Compound & Space group & Case & Functional & Cell volume per atom [Å³ per atom] & lab value \\
\hline
AlB$_{3}$N$_{4}$ & P$\bar{4}$m2, no. 115 & - & r2SCAN & 6.9 & - \\
Mg$_{2}$Cd$_{2}$SSe$_{2}$Te & Amm2, no. 38 & - & PBEsol & 27.7 & - \\
Ti4O & Pm-3m & - & LDA & 13.5 & - \\
Ti2Sn3S7Se3 & P3m1 & -1.5% uniaxial strain along [11-20] & PET-OMAD-S+D3(BJ) (machine-learned potential) & 20.1 & - \\
C40 chromium disilicide & - & uniaxial strain ε = -1.2% along [0001] & r2SCAN & 11.5 & unstrained CrSi2 (P6422): volume 12.02 Å³/atom (diffraction) \\
barium gold antimonide Ba$_{2}$AuSb & R$\bar{3}$m, no. 166 & - & PET-OMAD-S (machine-learned potential) & 33.6 & - \\
Pb4CdSTe4 & R-3m & - & TM & 30.7 & - \\
Sb$_{3}$Se$_{2}$ & R$\bar{3}$m, no. 166 & (0001) biaxial strain, ε = -3.6% & SevenNet-l3i5 (machine-learned potential) & 27.9 & - \\